Relaxed structures from a DFT study of Co on Zr's site in ZrO2 (P42/nmc)

They can include metastable forms and reference structures, such as a clean host or a free molecule. Learned potentials proposed many of the starting structures, and made any amorphous part.

A periodic cell (CoO40Zr19, net moment 1 μB), relaxed in HSE06 with forces of up to 0.21 eV/Å left:
60
Lattice="3.6008 7.2017 -5.2272 3.6008 7.2017 5.2272 7.2017 -3.6008 -5.2272" pbc="T T T"
O 9.957 2.821 -8.111
O 8.104 4.479 -7.552
Zr 10.085 4.494 -6.583
Zr 6.349 4.476 -6.512
O 6.297 6.313 -5.575
O 6.204 2.67 -5.5
O 10.007 2.727 -5.499
O 9.973 6.251 -5.48
O 13.468 9.922 -5.496
O 4.425 4.512 -4.981
O 8.078 4.462 -4.952
O 8.133 0.936 -4.949
O 8.112 8.076 -4.894
O 11.757 8.092 -4.927
Zr 8.171 -0.844 -3.927
Zr 4.479 2.744 -3.941
Zr 8.106 2.7 -3.869
Zr 8.034 6.239 -3.926
Zr 4.523 6.291 -3.946
Zr 11.654 6.333 -3.89
Zr 8.085 9.91 -3.945
Zr 11.704 9.9 -3.909
O 6.274 5.908 -3.052
O 6.331 10.292 -3.052
O 2.677 2.595 -2.966
O 6.385 -1.066 -2.884
O 9.928 2.622 -2.905
O 6.281 2.778 -2.905
O 9.82 6.465 -2.886
O 9.851 9.78 -2.884
O 4.58 0.856 -2.323
O 8.034 0.941 -2.318
O 4.399 4.418 -2.348
O 8.176 4.46 -2.318
O 11.707 8.122 -2.326
O 8.209 11.783 -2.35
O 4.839 8.101 -2.182
O 7.767 8.099 -2.184
Zr 2.702 0.897 -1.401
Zr 6.273 4.5 -1.385
Zr 9.721 8.105 -1.359
Zr 6.338 11.703 -1.385
Zr 2.657 4.524 -1.286
Zr 6.316 0.895 -1.234
Zr 9.894 4.503 -1.235
Co 6.301 8.099 -0.92
O 6.266 6.33 -0.422
O 6.337 9.869 -0.423
O 2.71 2.685 -0.347
O 6.341 2.677 -0.27
O 9.837 6.35 -0.253
O 4.58 4.486 0.246
O 0.892 0.923 0.337
O 8.052 4.507 0.301
O 4.679 8.118 0.281
O 7.928 8.083 0.28
Zr 4.53 6.255 1.286
Zr 8.156 6.267 1.334
O 6.332 6.404 2.259
O 4.428 8.143 2.906

A periodic cell (CoO40Zr19, net moment 3 μB), relaxed in HSE06 with forces of up to 0.18 eV/Å left:
60
Lattice="3.6008 7.2017 -5.2272 3.6008 7.2017 5.2272 7.2017 -3.6008 -5.2272" pbc="T T T"
O 9.934 2.774 -8.093
O 8.129 4.5 -7.554
Zr 6.377 4.468 -6.52
Zr 10.082 4.491 -6.548
O 6.285 6.303 -5.601
O 6.244 2.695 -5.481
O 9.963 2.7 -5.48
O 13.44 9.946 -5.481
O 9.93 6.277 -5.445
O 4.347 4.479 -4.959
O 8.126 0.924 -4.94
O 8.084 4.474 -4.941
O 8.095 8.086 -4.914
O 11.803 8.05 -4.924
Zr 8.175 -0.87 -3.922
Zr 4.513 2.724 -3.905
Zr 8.106 2.7 -3.886
Zr 4.496 6.293 -3.946
Zr 8.031 6.268 -3.92
Zr 11.598 6.303 -3.857
Zr 8.113 9.906 -3.945
Zr 11.705 9.9 -3.931
O 6.257 5.892 -3.079
O 6.35 10.308 -3.079
O 2.666 2.556 -3.03
O 9.917 2.614 -2.879
O 6.292 2.785 -2.88
O 9.877 9.83 -2.865
O 6.396 -1.005 -2.831
O 9.812 6.401 -2.833
O 4.584 0.876 -2.306
O 8.049 0.956 -2.309
O 4.395 4.382 -2.318
O 8.161 4.445 -2.309
O 4.741 8.098 -2.26
O 7.871 8.102 -2.269
O 11.682 8.101 -2.327
O 8.214 11.82 -2.318
Zr 2.703 0.897 -1.397
Zr 6.269 4.469 -1.391
Zr 6.341 11.735 -1.391
Zr 2.63 4.53 -1.293
Zr 9.726 8.108 -1.328
Zr 6.331 0.872 -1.238
Zr 9.88 4.527 -1.237
Co 6.304 8.1 -0.98
O 6.253 6.421 -0.54
O 6.346 9.778 -0.542
O 2.722 2.694 -0.373
O 6.37 2.654 -0.255
O 9.877 6.326 -0.218
O 0.908 0.913 0.321
O 4.657 4.518 0.268
O 8.005 4.549 0.303
O 4.505 8.115 0.317
O 8.089 8.086 0.31
Zr 4.494 6.275 1.323
Zr 8.212 6.295 1.367
O 6.344 6.443 2.196
O 4.425 8.123 2.927

A periodic cell (CoO40Zr19, charge +7, net moment 4 μB), relaxed in HSE06 with forces of up to 0.26 eV/Å left:
60
Lattice="3.6008 7.2017 -5.2272 3.6008 7.2017 5.2272 7.2017 -3.6008 -5.2272" pbc="T T T"
O 10.059 2.904 -8.015
O 10.067 5.941 -7.981
O 8.004 4.387 -7.646
Zr 9.697 4.401 -6.488
O 6.24 6.254 -5.523
O 6.116 2.656 -5.404
O 13.43 9.958 -5.425
O 9.965 2.689 -5.35
O 9.922 6.161 -5.336
O 8.085 0.996 -5.158
O 8.05 4.418 -5.115
O 11.73 8.042 -5.073
O 8.098 8.081 -4.874
Zr 4.394 6.314 -4.184
Zr 7.969 -0.76 -4.117
Zr 8.181 6.22 -4.077
Zr 8.16 9.976 -4.093
Zr 8.032 2.69 -3.934
Zr 4.561 2.932 -3.935
Zr 11.78 6.281 -3.869
Zr 11.718 9.863 -3.944
O 6.112 7.072 -3.075
O 6.108 9.355 -3.001
O 6.288 2.63 -2.75
O 2.82 2.661 -2.807
O 9.882 6.474 -2.773
O 9.829 9.777 -2.829
O 9.738 2.794 -2.727
O 4.649 4.619 -2.606
O 7.834 11.55 -2.574
O 8.087 0.777 -2.529
O 7.963 4.732 -2.506
O 11.903 8.167 -2.509
O 5.677 8.189 -2.372
O 4.536 0.494 -2.189
O 7.978 8.253 -1.64
Zr 2.883 4.584 -1.383
Zr 10.143 8.171 -1.389
Zr 9.711 11.667 -1.434
Zr 6.351 0.757 -1.258
Zr 2.696 0.955 -1.259
Zr 6.337 4.277 -1.307
Zr 9.806 4.643 -1.321
Zr 6.169 11.81 -1.302
O 6.538 6.426 -0.695
Co 6.507 8.138 -0.547
O 6.319 9.876 -0.277
O 6.304 2.581 -0.179
O 2.774 2.824 -0.227
O 9.745 6.466 -0.112
O 7.984 11.745 0.023
O 4.699 4.598 0.063
O 0.818 1.002 0.167
O 8.025 4.471 0.165
O 4.825 8.017 0.235
O 7.598 8.074 0.793
Zr 4.321 6.291 1.422
Zr 8.183 6.083 1.504
O 6.187 6.05 2.214
O 4.447 8.131 2.822

A periodic cell (CoO40Zr19, charge +6, net moment 1 μB), relaxed in HSE06 with forces of up to 0.20 eV/Å left:
60
Lattice="3.6008 7.2017 -5.2272 3.6008 7.2017 5.2272 7.2017 -3.6008 -5.2272" pbc="T T T"
O 10.022 2.883 -8.021
O 10.09 6.008 -7.968
O 8.046 4.453 -7.581
Zr 6.157 4.48 -6.61
Zr 9.728 4.475 -6.409
O 6.058 2.652 -5.467
O 6.225 6.271 -5.519
O 13.427 10.029 -5.432
O 9.983 2.702 -5.334
O 9.88 6.28 -5.312
O 8.081 1.04 -5.174
O 11.919 7.959 -5.082
O 8.021 8.092 -5.1
O 8.042 4.475 -5.012
Zr 8.038 -0.729 -4.139
Zr 4.47 6.337 -4.103
Zr 8.153 9.862 -4.04
Zr 8.086 2.718 -3.942
Zr 4.566 2.858 -3.915
Zr 8.038 6.368 -3.932
Zr 11.775 9.879 -3.949
Zr 11.624 6.329 -3.804
Zr 4.651 -1.12 -3.669
O 6.181 9.516 -3.188
O 2.759 2.541 -3.091
O 6.163 6.819 -2.887
O 9.949 9.909 -2.891
O 6.334 2.71 -2.808
O 9.798 2.753 -2.748
O 9.883 6.423 -2.745
O 8.105 0.825 -2.527
O 4.587 4.518 -2.546
O 11.841 8.147 -2.502
O 8.149 8.248 -2.498
O 7.948 11.626 -2.524
O 4.629 0.711 -2.438
O 8.017 4.71 -2.405
Co 6.422 8.332 -1.892
Zr 10.045 8.205 -1.459
Zr 2.758 0.919 -1.397
Zr 2.851 4.651 -1.354
Zr 6.358 0.738 -1.32
Zr 6.343 4.248 -1.315
Zr 9.844 4.67 -1.293
Zr 6.213 11.903 -1.337
O 4.659 8.186 -1.17
O 6.693 9.706 -0.786
O 6.89 7.211 -0.464
O 2.791 2.835 -0.427
O 6.389 2.52 -0.23
O 9.797 6.457 -0.133
O 4.78 4.64 0.104
O 7.942 11.743 0.107
O 0.846 0.996 0.218
O 7.937 4.542 0.213
O 4.684 8.111 0.247
O 7.704 7.789 0.332
Zr 4.391 6.242 1.44
O 6.261 6.23 2.293
O 4.434 8.124 2.8

A periodic cell (CoO40Zr19, charge +7), relaxed in DD-RSH-CAM with forces of up to 0.24 eV/Å left:
60
Lattice="3.6008 7.2017 -5.2272 3.6008 7.2017 5.2272 7.2017 -3.6008 -5.2272" pbc="T T T"
O 10.036 2.89 -7.984
O 10.03 6.007 -7.955
O 7.997 4.454 -7.623
Zr 6.131 4.432 -6.555
Zr 9.715 4.455 -6.455
O 6.23 6.23 -5.485
O 6.125 2.633 -5.371
O 13.52 10.085 -5.37
O 9.968 2.693 -5.312
O 9.926 6.263 -5.345
O 8.087 0.976 -5.134
O 8.062 4.439 -5.069
O 8.05 8.077 -5.079
O 11.9 8.053 -5.029
Zr 8.259 9.961 -4.161
Zr 4.482 6.253 -4.056
Zr 7.996 -0.762 -4.036
Zr 8.046 6.271 -4.002
Zr 8.085 2.699 -3.94
Zr 11.782 9.892 -3.902
Zr 4.579 2.808 -3.764
Zr 11.662 6.385 -3.785
O 2.718 2.588 -2.891
O 6.39 2.775 -2.766
O 6.177 6.364 -2.834
O 9.876 9.811 -2.821
O 9.808 2.765 -2.725
O 9.934 6.457 -2.739
O 4.643 0.812 -2.601
O 6.202 9.301 -2.562
O 8.121 0.807 -2.5
O 4.513 4.436 -2.475
O 7.948 11.635 -2.518
O 8.128 4.67 -2.438
O 11.854 8.167 -2.446
O 8.1 7.784 -2.326
Co 6.598 7.606 -1.55
Zr 10.093 8.199 -1.378
Zr 6.333 0.78 -1.321
Zr 2.68 0.919 -1.305
Zr 6.37 4.437 -1.342
Zr 2.815 4.59 -1.274
Zr 9.809 4.685 -1.279
O 6.183 9.859 -1.266
Zr 6.233 12.043 -1.306
O 4.815 7.832 -1.021
O 7.016 9.072 -0.47
O 6.846 6.422 -0.391
O 6.32 2.591 -0.218
O 2.805 2.837 -0.153
O 9.781 6.477 -0.068
O 4.761 4.631 0.137
O 7.896 11.666 0.129
O 8.046 4.456 0.216
O 4.73 8.075 0.324
O 1.01 0.998 0.366
Zr 8.126 6.094 1.505
Zr 4.394 6.239 1.474
O 6.241 6.271 2.373
O 4.424 8.137 2.9

A periodic cell (CoO40Zr19, charge +7, net moment 2 μB), relaxed in DD-RSH-CAM with forces of up to 0.20 eV/Å left:
60
Lattice="3.6008 7.2017 -5.2272 3.6008 7.2017 5.2272 7.2017 -3.6008 -5.2272" pbc="T T T"
O 10.046 2.878 -7.98
O 10.048 6 -7.933
O 8.009 4.432 -7.609
Zr 6.121 4.411 -6.578
Zr 9.751 4.435 -6.427
O 6.246 6.216 -5.519
O 6.137 2.625 -5.382
O 13.531 10.089 -5.357
O 9.933 2.657 -5.286
O 9.907 6.27 -5.337
O 8.096 0.958 -5.122
O 8.074 4.435 -5.051
O 8.039 8.082 -5.047
O 11.9 8.051 -5.031
Zr 4.498 6.246 -4.057
Zr 7.999 -0.777 -4.034
Zr 8.027 6.248 -4.044
Zr 8.08 2.683 -3.943
Zr 11.805 9.895 -3.899
Zr 4.569 2.799 -3.788
Zr 11.646 6.362 -3.786
O 2.723 2.564 -2.912
O 6.184 6.379 -2.87
O 6.377 2.774 -2.778
O 9.87 9.8 -2.826
O 9.791 2.789 -2.703
O 9.925 6.437 -2.717
O 4.651 0.797 -2.584
O 6.233 9.317 -2.618
O 8.121 0.82 -2.501
O 4.518 4.425 -2.493
O 11.878 8.163 -2.452
O 7.939 11.638 -2.534
O 8.109 4.696 -2.417
O 8.186 7.79 -2.248
Co 6.492 7.691 -1.583
Zr 6.363 4.4 -1.371
Zr 10.149 8.191 -1.369
Zr 6.342 0.768 -1.312
Zr 2.695 0.926 -1.313
Zr 2.826 4.599 -1.285
Zr 9.803 4.691 -1.27
O 6.159 9.912 -1.334
Zr 6.234 12.061 -1.299
O 4.7 7.826 -1.006
O 6.949 9.128 -0.501
O 6.863 6.446 -0.328
O 6.313 2.596 -0.238
O 2.835 2.849 -0.173
O 9.78 6.47 -0.05
O 4.792 4.667 0.116
O 7.909 11.659 0.117
O 8.06 4.449 0.224
O 1.039 0.993 0.379
O 4.65 8.06 0.378
Zr 4.668 2.797 1.042
Zr 8.156 6.064 1.542
Zr 4.373 6.263 1.487
O 6.251 6.265 2.334
O 4.434 8.122 2.93

A periodic cell (CoO40Zr19, charge +6, net moment 1 μB), relaxed in DD-RSH-CAM with forces of up to 0.17 eV/Å left:
60
Lattice="3.6008 7.2017 -5.2272 3.6008 7.2017 5.2272 7.2017 -3.6008 -5.2272" pbc="T T T"
O 10.03 2.898 -8.055
O 10.084 6.009 -8
O 8.041 4.47 -7.664
Zr 9.695 4.426 -6.477
O 5.989 2.644 -5.591
O 6.306 6.284 -5.56
O 13.413 10.034 -5.462
O 9.957 2.681 -5.359
O 9.878 6.199 -5.339
O 4.423 4.635 -5.161
O 8.081 1.01 -5.135
O 7.999 4.39 -5.108
O 11.858 7.979 -5.074
O 8.074 8.076 -4.877
Zr 8.043 -0.747 -4.089
Zr 7.989 6.193 -4.076
Zr 4.53 6.342 -4.08
Zr 8.163 9.939 -4.078
Zr 4.502 2.931 -4.027
Zr 11.767 9.92 -3.989
Zr 8.109 2.692 -3.895
Zr 11.585 6.339 -3.788
O 2.744 2.545 -3.114
O 6.183 9.655 -3.106
O 9.971 9.939 -2.973
O 6.273 2.734 -2.925
O 6.253 6.619 -2.896
O 9.836 2.717 -2.773
O 9.785 6.51 -2.774
O 4.547 4.52 -2.571
O 8.064 0.888 -2.493
O 8.071 4.569 -2.494
O 11.869 8.136 -2.494
O 7.951 11.611 -2.539
O 4.586 0.599 -2.255
O 8.203 8.433 -2.267
Co 6.311 8.309 -1.881
Zr 9.761 11.667 -1.453
Zr 2.738 0.94 -1.374
Zr 6.322 4.241 -1.426
Zr 2.861 4.636 -1.376
Zr 10.14 8.161 -1.407
Zr 6.342 0.714 -1.274
Zr 9.825 4.653 -1.294
Zr 6.198 11.901 -1.339
O 4.612 8.004 -1.079
O 6.609 9.877 -0.571
O 2.864 2.824 -0.444
O 6.344 2.552 -0.321
O 9.846 6.419 -0.171
O 7.038 7.272 -0.237
O 7.937 4.552 0.147
O 4.783 4.652 0.067
O 0.915 0.984 0.274
O 4.67 8.086 0.326
O 7.85 7.956 0.477
Zr 4.387 6.222 1.403
Zr 8.205 6.109 1.506
O 6.233 6.215 2.251
O 4.409 8.189 2.846

A periodic cell (CoO40Zr19, charge +5, net moment 4 μB), relaxed in DD-RSH-CAM with forces of up to 0.16 eV/Å left:
60
Lattice="3.6008 7.2017 -5.2272 3.6008 7.2017 5.2272 7.2017 -3.6008 -5.2272" pbc="T T T"
O 10.063 2.938 -8.08
O 10.088 5.965 -8.05
O 8.054 4.459 -7.656
Zr 9.709 4.424 -6.473
O 5.979 2.624 -5.648
O 6.316 6.272 -5.549
O 13.444 9.998 -5.486
O 9.92 2.658 -5.371
O 9.885 6.2 -5.409
O 4.442 4.637 -5.186
O 8.048 0.998 -5.148
O 8.004 4.389 -5.108
O 11.724 8.101 -5.059
O 8.077 8.08 -4.827
Zr 8.034 -0.746 -4.096
Zr 4.451 2.935 -4.117
Zr 8.04 6.203 -4.054
Zr 4.588 6.348 -4.07
Zr 8.177 9.962 -4.071
Zr 11.821 9.941 -3.987
Zr 8.097 2.678 -3.913
Zr 11.767 6.364 -3.92
O 2.787 2.542 -2.967
O 6.248 2.774 -2.985
O 6.151 9.766 -3.026
O 9.999 9.914 -3.013
O 9.876 6.51 -2.862
O 6.292 6.679 -2.88
O 9.809 2.684 -2.789
O 4.535 4.551 -2.606
O 8.011 0.89 -2.483
O 8.084 4.586 -2.493
O 11.936 8.143 -2.513
O 7.968 11.594 -2.542
O 4.561 0.536 -2.22
O 8.177 8.494 -2.218
Co 6.3 8.462 -1.754
Zr 6.3 4.265 -1.466
Zr 10.167 8.121 -1.477
Zr 9.776 11.662 -1.455
Zr 2.88 4.612 -1.363
Zr 6.311 0.744 -1.264
Zr 2.727 0.947 -1.339
Zr 9.847 4.598 -1.333
Zr 6.188 11.759 -1.326
O 4.636 7.9 -1.044
O 6.212 2.598 -0.383
O 2.866 2.833 -0.371
O 6.349 9.93 -0.364
O 9.85 6.385 -0.231
O 7.071 7.275 -0.211
O 4.767 4.679 0.047
O 7.942 4.531 0.142
O 0.969 0.992 0.278
O 4.601 8.031 0.356
O 7.878 7.964 0.504
Zr 4.369 6.203 1.435
Zr 8.203 6.088 1.501
O 6.236 6.156 2.236
O 4.445 8.12 2.854

A periodic cell (CoO40Zr19, charge +4, net moment 3 μB), relaxed in DD-RSH-CAM with forces of up to 0.11 eV/Å left:
60
Lattice="3.6008 7.2017 -5.2272 3.6008 7.2017 5.2272 7.2017 -3.6008 -5.2272" pbc="T T T"
O 10.035 2.928 -8.096
O 10.05 6.044 -8.062
O 8.063 4.525 -7.673
Zr 9.712 4.464 -6.493
O 6.224 2.699 -5.62
O 6.312 6.243 -5.567
O 13.474 9.978 -5.487
O 9.88 2.652 -5.423
O 9.898 6.263 -5.436
O 4.464 4.562 -5.173
O 8.043 0.94 -5.075
O 8.095 4.451 -5.091
O 11.742 8.119 -5.027
O 8.006 8.087 -4.847
Zr 4.408 2.838 -4.102
Zr 4.581 6.28 -4.07
Zr 8.148 9.97 -4.077
Zr 8.07 -0.805 -4.041
Zr 8.039 2.692 -3.977
Zr 8.027 6.218 -4.046
Zr 11.785 9.978 -3.971
Zr 11.687 6.408 -3.886
O 9.955 10.066 -3.065
O 6.226 2.717 -2.965
O 2.73 2.611 -2.94
O 9.808 6.514 -2.87
O 6.294 6.6 -2.857
O 6.159 9.719 -2.942
O 9.783 2.704 -2.829
O 4.512 4.532 -2.591
O 8.04 4.548 -2.505
O 11.829 8.159 -2.451
O 7.93 11.619 -2.542
O 8.038 0.882 -2.449
O 4.504 0.602 -2.268
O 8.232 8.529 -2.294
Co 6.386 8.364 -1.649
Zr 6.272 4.271 -1.472
Zr 9.778 11.649 -1.495
Zr 9.796 4.516 -1.376
Zr 2.824 4.599 -1.399
Zr 6.299 0.771 -1.331
Zr 2.688 0.941 -1.294
Zr 10.084 8.031 -1.312
Zr 6.191 11.707 -1.311
O 4.64 7.922 -1.029
O 6.184 2.593 -0.392
O 2.841 2.845 -0.342
O 9.998 6.238 -0.277
O 6.393 9.897 -0.338
O 7.219 7.268 -0.192
O 4.751 4.697 0.044
O 7.928 4.532 0.131
O 8.315 8.052 0.275
O 1.085 0.931 0.354
O 4.523 8.07 0.366
Zr 4.334 6.221 1.406
Zr 8.117 6.197 1.436
O 6.2 6.178 2.222
O 4.422 8.128 2.872

A periodic cell (CoO40Zr19, charge +3, net moment 2 μB), relaxed in DD-RSH-CAM with forces of up to 0.14 eV/Å left:
60
Lattice="3.6008 7.2017 -5.2272 3.6008 7.2017 5.2272 7.2017 -3.6008 -5.2272" pbc="T T T"
O 9.904 2.866 -8.209
O 7.907 4.362 -7.661
Zr 9.7 4.394 -6.635
Zr 6.175 4.435 -6.542
O 10.019 2.664 -5.575
O 13.689 9.898 -5.64
O 9.918 6.232 -5.529
O 6.348 2.684 -5.44
O 6.293 6.136 -5.366
O 8.212 4.382 -5.091
O 8.055 0.87 -4.978
O 11.731 8.132 -4.966
O 8.096 8.039 -4.914
O 4.744 8.062 -4.671
Zr 4.337 6.145 -4.173
Zr 8.35 6.148 -4.138
Zr 7.997 9.947 -4.055
Zr 4.618 2.583 -3.964
Zr 8.028 -0.9 -3.872
Zr 8.084 2.638 -3.942
Zr 11.83 6.395 -3.859
Zr 11.522 9.845 -3.859
O 9.872 2.798 -2.96
O 2.86 2.985 -3.012
O 6.288 10.158 -3.039
O 6.196 -1.015 -2.883
O 9.896 6.516 -2.866
O 6.319 2.73 -2.814
O 6.767 6.969 -2.843
O 9.692 9.606 -2.819
O 8.046 4.675 -2.467
O 4.733 4.849 -2.478
O 8.11 11.739 -2.479
O 8.022 0.884 -2.366
O 4.486 0.938 -2.326
O 11.811 8.204 -2.331
O 7.306 7.876 -2.117
O 4.548 8.302 -2.058
Zr 2.908 4.509 -1.428
Zr 9.851 4.508 -1.382
Zr 6.273 11.569 -1.398
Zr 6.269 0.874 -1.299
Zr 2.709 0.8 -1.19
Zr 6.367 4.426 -1.235
Zr 10.105 8.044 -1.206
Co 6.055 8.053 -0.699
O 2.838 2.71 -0.42
O 9.993 6.21 -0.254
O 6.15 9.825 -0.333
O 6.298 2.663 -0.209
O 6.267 6.273 -0.216
O 4.554 4.474 0.133
O 8.022 11.531 0.096
O 8.082 4.444 0.196
O 8.204 8.038 0.259
O 4.65 8.103 0.507
Zr 4.495 6.207 1.286
Zr 8.031 6.259 1.289
O 6.277 6.359 2.418
O 4.529 8.33 3.083

A periodic cell (CoO40Zr19, charge +3, net moment 6 μB), relaxed in DD-RSH-CAM with forces of up to 0.18 eV/Å left:
60
Lattice="3.6008 7.2017 -5.2272 3.6008 7.2017 5.2272 7.2017 -3.6008 -5.2272" pbc="T T T"
O 9.905 2.868 -8.203
O 7.91 4.363 -7.662
Zr 9.693 4.378 -6.629
Zr 6.171 4.43 -6.549
O 10.018 2.653 -5.575
O 13.682 9.904 -5.626
O 9.907 6.228 -5.542
O 6.335 2.673 -5.443
O 6.296 6.133 -5.381
O 8.204 4.374 -5.097
O 8.054 0.873 -4.981
O 11.734 8.116 -4.962
O 8.114 8.04 -4.935
O 4.766 8.064 -4.636
Zr 4.341 6.149 -4.168
Zr 8.346 6.146 -4.145
Zr 8.004 9.942 -4.051
Zr 4.604 2.586 -3.97
Zr 8.039 -0.892 -3.876
Zr 8.071 2.634 -3.929
Zr 11.529 9.838 -3.865
Zr 11.815 6.368 -3.841
O 2.856 2.971 -2.997
O 6.296 10.173 -3.037
O 6.213 -1.034 -2.882
O 9.859 2.797 -2.946
O 9.896 6.502 -2.866
O 6.737 6.961 -2.908
O 6.308 2.73 -2.819
O 9.701 9.608 -2.824
O 8.037 4.674 -2.478
O 4.728 4.853 -2.472
O 8.109 11.748 -2.472
O 8.023 0.889 -2.364
O 4.491 0.924 -2.342
O 11.811 8.194 -2.333
O 7.348 7.869 -2.232
O 4.586 8.365 -2.006
Zr 2.909 4.501 -1.421
Zr 9.837 4.513 -1.377
Zr 6.276 11.586 -1.393
Zr 6.263 0.869 -1.298
Zr 2.717 0.798 -1.189
Zr 6.366 4.422 -1.236
Zr 10.104 8.043 -1.216
Co 6.081 8.07 -0.712
O 2.845 2.71 -0.407
O 6.193 9.84 -0.324
O 6.308 2.659 -0.212
O 9.98 6.219 -0.245
O 6.279 6.281 -0.245
O 4.567 4.477 0.136
O 8.036 11.541 0.102
O 8.084 4.441 0.191
O 8.168 8.038 0.245
O 4.571 8.103 0.576
Zr 4.477 6.224 1.289
Zr 8.035 6.248 1.292
O 6.272 6.364 2.403
O 4.527 8.346 3.146

A periodic cell (CoO40Zr19, charge +2, net moment 3 μB), relaxed in DD-RSH-CAM with forces of up to 0.21 eV/Å left:
60
Lattice="3.6008 7.2017 -5.2272 3.6008 7.2017 5.2272 7.2017 -3.6008 -5.2272" pbc="T T T"
O 9.862 2.778 -8.198
O 7.954 4.342 -7.587
Zr 9.82 4.416 -6.591
Zr 6.215 4.477 -6.524
O 9.958 2.622 -5.551
O 13.682 9.918 -5.586
O 6.326 6.194 -5.469
O 9.884 6.3 -5.549
O 6.382 2.724 -5.44
O 4.446 4.404 -5.032
O 8.254 4.416 -5
O 8.009 0.845 -4.896
O 8.099 8.074 -4.929
O 11.777 8.125 -4.917
Zr 8.378 6.189 -4.102
Zr 4.356 6.256 -4.061
Zr 4.61 2.598 -4
Zr 8.011 9.973 -4.035
Zr 8.098 2.647 -3.92
Zr 8.046 -0.982 -3.815
Zr 11.837 6.374 -3.846
Zr 11.523 9.842 -3.814
O 2.863 2.906 -2.971
O 6.584 6.765 -3.044
O 6.309 10.098 -2.978
O 6.206 -0.984 -2.883
O 9.887 2.777 -2.92
O 9.934 6.51 -2.857
O 6.316 2.758 -2.82
O 9.687 9.564 -2.808
O 4.507 0.935 -2.375
O 8.088 4.673 -2.391
O 4.723 4.861 -2.411
O 7.205 7.666 -2.37
O 8.119 11.74 -2.418
O 8.058 0.906 -2.3
O 11.821 8.158 -2.287
O 4.478 8.183 -2.228
Zr 2.915 4.519 -1.424
Zr 9.913 4.487 -1.36
Zr 6.267 0.9 -1.312
Zr 6.294 11.591 -1.327
Zr 2.734 0.842 -1.231
Zr 6.386 4.445 -1.214
Zr 10.117 8.039 -1.15
Co 5.83 8.081 -0.909
O 2.865 2.738 -0.389
O 6.26 6.378 -0.299
O 6.214 9.797 -0.294
O 6.312 2.668 -0.207
O 9.978 6.182 -0.242
O 4.6 4.517 0.192
O 8.313 8.06 0.207
O 8.028 4.463 0.265
O 1.106 0.893 0.363
O 4.384 8.123 0.432
Zr 4.488 6.276 1.31
Zr 8.065 6.303 1.255
O 6.298 6.368 2.34
O 4.55 8.266 2.982

A periodic cell (CoO40Zr19, charge +1, net moment 2 μB), relaxed in DD-RSH-CAM with forces of up to 0.13 eV/Å left:
60
Lattice="3.6008 7.2017 -5.2272 3.6008 7.2017 5.2272 7.2017 -3.6008 -5.2272" pbc="T T T"
O 9.943 2.836 -8.152
O 8.026 4.481 -7.624
Zr 6.272 4.468 -6.551
Zr 9.806 4.508 -6.547
O 6.303 6.269 -5.577
O 6.3 2.698 -5.531
O 9.908 2.701 -5.53
O 9.844 6.316 -5.518
O 13.533 9.875 -5.538
O 4.489 4.447 -5.056
O 8.07 0.931 -5.031
O 8.137 4.468 -5.03
O 11.69 8.111 -4.987
O 4.6 8.088 -4.701
O 8.006 8.113 -4.704
Zr 8.125 -0.816 -3.971
Zr 4.518 6.18 -3.992
Zr 8.083 6.215 -3.97
Zr 8.089 10.02 -3.993
Zr 4.499 2.704 -3.937
Zr 8.104 2.7 -3.931
Zr 11.692 6.356 -3.908
Zr 11.704 9.9 -3.947
O 6.3 6.043 -3.014
O 6.308 10.157 -3.014
O 6.351 -1.076 -2.91
O 2.701 2.599 -2.946
O 9.908 2.635 -2.932
O 6.3 2.762 -2.932
O 9.857 6.475 -2.911
O 9.864 9.762 -2.925
O 8.042 0.921 -2.386
O 4.446 4.473 -2.427
O 8.168 4.477 -2.386
O 11.784 8.119 -2.397
O 8.163 11.727 -2.428
O 4.557 0.863 -2.24
O 4.684 8.104 -1.921
O 7.922 8.094 -1.921
Zr 6.295 4.557 -1.409
Zr 6.313 11.644 -1.409
Zr 2.704 0.899 -1.328
Zr 6.34 0.927 -1.269
Zr 2.734 4.532 -1.324
Zr 9.868 4.471 -1.269
Zr 10.003 8.093 -1.321
Co 6.303 8.1 -0.822
O 2.704 2.731 -0.35
O 6.277 2.726 -0.311
O 6.312 6.306 -0.302
O 9.966 6.284 -0.291
O 6.294 9.895 -0.303
O 8.118 4.489 0.241
O 4.516 4.553 0.171
O 4.491 8.127 0.333
O 8.115 8.074 0.332
Zr 8.117 6.244 1.319
Zr 4.508 6.296 1.291
O 6.306 6.399 2.282
O 4.451 8.134 2.989

A periodic cell (CoO40Zr19, charge +1, net moment 6 μB), relaxed in DD-RSH-CAM with forces of up to 0.11 eV/Å left:
60
Lattice="3.6008 7.2017 -5.2272 3.6008 7.2017 5.2272 7.2017 -3.6008 -5.2272" pbc="T T T"
O 9.946 2.842 -8.159
O 8.018 4.467 -7.626
Zr 6.26 4.461 -6.555
Zr 9.78 4.511 -6.547
O 6.295 6.258 -5.576
O 6.327 2.699 -5.538
O 9.882 2.7 -5.538
O 9.826 6.327 -5.53
O 13.544 9.869 -5.542
O 4.49 4.433 -5.058
O 8.069 0.922 -5.035
O 8.138 4.477 -5.034
O 11.694 8.114 -4.997
O 4.613 8.085 -4.702
O 7.995 8.117 -4.704
Zr 8.112 -0.821 -3.971
Zr 4.521 6.175 -3.998
Zr 8.095 6.22 -3.972
Zr 8.086 10.027 -3.998
Zr 4.496 2.694 -3.93
Zr 8.104 2.699 -3.94
Zr 11.699 6.356 -3.922
Zr 11.704 9.901 -3.944
O 6.303 6.084 -2.999
O 6.304 10.117 -3
O 6.34 -1.087 -2.92
O 2.699 2.609 -2.939
O 9.901 2.636 -2.932
O 6.306 2.762 -2.933
O 9.868 6.487 -2.92
O 9.862 9.757 -2.932
O 8.041 0.905 -2.396
O 4.458 4.482 -2.431
O 8.168 4.493 -2.397
O 11.792 8.133 -2.4
O 8.15 11.718 -2.431
O 4.549 0.875 -2.239
O 4.678 8.102 -1.862
O 7.929 8.098 -1.862
Zr 6.304 4.572 -1.403
Zr 6.304 11.629 -1.405
Zr 2.703 0.898 -1.308
Zr 6.338 0.937 -1.276
Zr 2.747 4.539 -1.327
Zr 9.87 4.459 -1.275
Zr 10.029 8.09 -1.32
Co 6.304 8.101 -0.882
O 2.712 2.741 -0.35
O 6.266 2.73 -0.315
O 6.319 6.319 -0.286
O 9.984 6.271 -0.304
O 6.288 9.882 -0.286
O 8.114 4.486 0.23
O 4.515 4.566 0.169
O 4.443 8.128 0.352
O 8.165 8.072 0.351
Zr 8.11 6.244 1.306
Zr 4.51 6.304 1.297
O 6.306 6.389 2.288
O 4.457 8.122 2.99
